Computed values

When UTcC2 (Pnma) is measured, a = 5.4, b = 3.22, c = 10.9 Å (on the paper's own axes). According to DFT (r2SCAN), uranium technetium carbide (UTcC2) [#62] has a cell length a of 5.590 Å, a unit cell dimension b of 3.155 Å, a lattice parameter c of 11.01 Å, a ρ of 12.31 g/cc, an average distance from each atom to its closest neighbor of 2.169 Å and a min. internuclear distance of 2.091 Å.